Computed values

1T-HfSe2 (P-3m1)
functional: evGW@r²SCAN
computed band gap: 1.57 eV
observed: band gap 1.13 eV (CdI2 type, indirect, optical absorption)

AuCu7 (Fm-3m)
functional: EAM (force field)
minimum optical phonon frequency ω_min at the Γ point (imaginary modes negative): 60.54 cm⁻¹

Ni3Co7 (C2/m), on the lattice of Ni3Cu7
functional: r2SCAN
DOS near EF (about ±0.2 eV): 0.853 states/eV per atom
spin polarisation in the vicinity of the Fermi level: -67.25 %
maximum local spin moment: 1.985 Bohr magnetons

CrRu2MgZn (Pmmn)
functional: PBEsol
formation energy per atom: 0.02 eV/atom

Y4AlBi5 (I4/m)
functional: HSE06
computed band gap: 0.00 eV

CoNi3 (P-6m2), +1% biaxial strain in the (0001) plane
functional: N12
remark: doubtful: the average over energy may be far from the value at the Fermi level itself, and can even change the other way
DOS near EF (about ±0.2 eV): 1.499 states/eV per atom

NbAu2 (P6/mmm), +1% biaxial strain in the (0001) plane
functional: r2SCAN
mean atomic volume: 17.5 Å³/atom
observed: unstrained NbAu2 (P6/mmm): volume 16.89 Å³/atom (diffraction)

CaAu2GeS2Se2 (C2), +2.4% biaxial strain in the (100) plane, other dimensions held
functional: HSE06+D3
computed Eg^dir: 2.233 eV
harmonic average of the effective mass of holes over crystal directions: 0.632 m_e
strain energy Es: 5.776 meV atom⁻¹
average in-plane stress (tensile positive): 1.593 GPa